First-principles data

* CsCl-type AlNi: PBEsol volume 11.7 Å³/atom [observed: volume = 11.96 Å³/atom (diffraction)]
* Cs2Tl2Br3Cl3 (space group Fmm2): r2SCAN electron effective mass 0.28 m_e
* Li4SrSe2I2 (space group P4/mmm): PBEsol theoretical smallest direct gap 2.005 eV
* Zn2SSe (space group P-4m2), +1.2% uniaxial strain along [001]: GW (G₀W₀@PBE) theoretical band gap 2.39 eV
* LaCo3Ga2 (space group P6/mmm): PBE magnetic moment 0.14 μB/atom
* La2Ru3Pt3B4 (space group P6/mmm), -3% biaxial strain in the (10-10) plane: PET-OMat-S (machine-learned potential) volume 13.7 Å³/atom
* ilmenite-type MnNiO3, +3% uniaxial strain along [1-100]: PBE (remark: not the ground state) volume 9.8 Å³/atom
* In3AlO6 (space group R3): PBEsol (remark: doubtful: it includes the strain energy of another functional's geometry) formation energy -1.95 eV/atom